Calculated properties

SevenNet-l3i5 (machine-learned potential) predicts that VZrN₂Cl (No. 22) has a volume per atom of 15 Å³ per atom. PBE gives ilmenite-type ZnSnO₃ (No. 148) a volume per atom of 12 Å³ per atom. SevenNet-l3i5 (machine-learned potential) gives AgAuCd₂Bi₂ (No. 160) (biaxially strained by +1% in the (0001) plane) a volume per atom of 26 Å³ per atom. RPBE predicts that B2 MnZn (No. 221) has a volume per atom of 14 Å³ per atom. In the lab, MnZn (Pm-3m) shows a volume of 14.47 Å³/atom (diffraction). r²SCAN+D3(BJ)-ATM predicts that chalcopyrite CuGaTe₂ (biaxially strained by +0.8% in the (001) plane) has a volume per atom of 27 Å³ per atom. PBE gives Hf₂NbTi₂C₅ (No. 160) (biaxially strained by +0.75% in the (0001) plane) a volume per atom of 11 Å³ per atom. PBEsol predicts that MnPbSTe (No. 160) (remark: not the ground state) has a volume per atom of 32 Å³ per atom. PBE gives rock-salt TaC a volume per atom of 11 Å³ per atom. As measured, it has a volume of 11.04 Å³/atom (diffraction). PET-MAD-S 1.6+D3(BJ) (machine-learned potential) predicts that CsCl-type RbI (No. 221) has a volume per atom of 42 Å³ per atom. Measurements on RbI (Fm-3m) find a volume of 49.47 Å³/atom (diffraction). r2SCAN predicts that Pb₂MgSe₂Te (No. 164) has a volume per atom of 28 Å³ per atom. PBEsol predicts that PdCd₇ (No. 25) has a volume per atom of 19 Å³ per atom. r2SCAN predicts that 2H-Si₀.₅Ge₀.₅ has a volume per atom of 21 Å³ per atom. PBE predicts that Ag2Cd (Immm) (+1.2% biaxial strain in the (001) plane) has a volume per atom of 19 Å³ per atom. PBE gives FeSi-type OsSi (No. 198) (biaxially strained by -1% in the (111) plane) a volume per atom of 14 Å³ per atom. In experiments on unstrained OsSi (P213), the volume is 13.22 Å³/atom (diffraction). rev-vdW-DF2 gives WCrTe₄ (No. 187) a volume per atom of 26 Å³ per atom. MACE-MPA-0 (machine-learned potential) predicts that MnSnSe3 (R3) has a volume per atom of 25 Å³ per atom. SevenNet-0 (machine-learned potential) predicts that Fe₄PtNi₅ (No. 10) (biaxially strained by -1.5% in the (100) plane) has a volume per atom of 12 Å³ per atom. PBEsol predicts that ordered AlP₀.₅As₀.₅ (No. 160) (biaxially strained by +0.5% in the (0001) plane) has a volume per atom of 22 Å³ per atom. PBE predicts that PbGe₂SiO₈ (No. 47) has a volume per atom of 11 Å³ per atom. PBEsol gives LuTaO₄ (No. 115) a volume per atom of 11 Å³ per atom. Measurements on LuTaO4 (P2/c) find a volume of 11.92 Å³/atom (diffraction). PBEsol predicts that C15 ZrV₂ has a volume per atom of 16 Å³ per atom. Experiment gives it a volume of 17.23 Å³/atom (diffraction). PBE gives SrTiO₃ (No. 38) (at 6 GPa) a volume per atom of 12 Å³ per atom. When SrTiO3 (Pm-3m) at ambient pressure is measured, the volume is 11.91 Å³/atom (diffraction). r2SCAN predicts that Rb2PtF6 (P-3m1) has a volume per atom of 16 Å³ per atom. r2SCAN gives Ga₇P₂As₅ (No. 160) a volume per atom of 22 Å³ per atom. PBEsol predicts that Fe₃Co₇ (No. 38) (biaxially strained by -2% in the (001) plane) has a volume per atom of 10 Å³ per atom. PBEsol predicts that ordered PbHf₀.₅Ti₀.₅O₃ (No. 123) has a volume per atom of 13 Å³ per atom. r2SCAN gives GaIn₅P₃As₃ (No. 156) a volume per atom of 26 Å³ per atom. MACE-MPA-0 (machine-learned potential) predicts that ordered Ga₀.₅In₀.₂₅Al₀.₂₅As (No. 156) has a volume per atom of 25 Å³ per atom. PBEsol predicts that GaAl₂N₃ (No. 186) has a volume per atom of 11 Å³ per atom. SevenNet-l3i5 (machine-learned potential) gives cubic SrCoO₃ (biaxially strained by +2% in the (111) plane) a volume per atom of 12 Å³ per atom. When unstrained SrCoO3 (Pm-3m) is measured, the volume is 11.23 Å³/atom (diffraction). PBE predicts that TmTb2Co3Al8 (Immm) has a volume per atom of 18 Å³ per atom. r2SCAN gives GaPb (P63/mmc) a volume per atom of 26 Å³ per atom.